First-principles data

KNbO3 (Amm2), +2% uniaxial strain along [100] / LDA / V/N 12.6 Å³/atom; vs lab value: unstrained KNbO3 (Amm2): volume 12.94 Å³/atom (diffraction)
Ta2O5 (Pmmn), -2% biaxial strain in the (100) plane / PBE / longest O bond length in the first coordination shell 2.188 Å / lattice strain perpendicular to the (100) planes 1.460 %
Rb3Sb (Fm-3m), external pressure of 2 GPa / PBE+D3 / average electron effective mass 0.15 m0
TiK2F6 (P-3m1) / LDA / calculated band gap 5.00 eV
BiAg4 (Ccce), external pressure of 1 GPa / PBE / V/N 21.7 Å³/atom
Ni2LiAg3H4 (C2), on the lattice of Pt2LiAg3H4 / r2SCAN / mean density of states in a window of roughly ±0.2 eV centred on E_F 0.191 states/eV per atom
PdCoRuSi6 (I4mm), under biaxial strain of +1.2% in the (110) plane / PBE / mean density of states in a window of roughly ±0.2 eV centred on E_F 0.413 states/eV per atom / elastic strain energy 1.865 meV/atom / average in-plane stress (tensile positive) 1.760 GPa
VFeBa2O6 (Pmm2), -2.4% [100] uniaxial strain / MACE-MPA-0 (machine-learned potential) / V/N 13.4 Å³/atom
HfMoCN (P4/mmm) / SevenNet-l3i5 (machine-learned potential) / C44 70.70 GPa / Poisson's ratio ν_H in the Hill approximation 0.330 / polycrystalline longitudinal sound velocity 6.207 km/s / speed of sound (shear waves, polycrystal) 3.124 km/s / elastic Debye temperature θ_D 463.6 K
Ta2WCrN2 (P4mm) / PBE / V/N 11.9 Å³/atom
AlTa (P4/mmm) / PBEsol (remark: without LO-TO splitting) / highest Γ-point phonon frequency 303 1/cm
Pd8Ge3Si (Pmm2), at 4 GPa / MACE-MPA-0 (machine-learned potential) / V/N 14.8 Å³/atom
24R-SiC, under biaxial strain of +1.6% in the (10-10) plane / PBE / V/N 10.8 Å³/atom; vs lab value: unstrained SiC (24-layer polytype, R3m): volume 10.37 Å³/atom (diffraction)
Ta3VO10 (Pm), +1.5% biaxial strain in the (100) plane / PBEsol (remark: doubtful) / shortest bond length from Ta to its first coordination sphere 1.874 Å / lattice strain perpendicular to the (100) planes -0.736 %
fcc Ca (Fm-3m) / PBEsol / mean density of states in a window of roughly ±0.2 eV centred on E_F 1.138 states/eV per atom / Drude ħω_p (rms average over x, y and z) 4.493 eV / orientationally averaged ρλ figure of merit 10.90 10⁻¹⁶ Ω m²
CuPt-ordered Ga2PAs (R3m) / PBE0 / calculated band gap 2.29 eV; vs lab value: GaP0.5As0.5 (alloy, F-43m): band gap 2.05 eV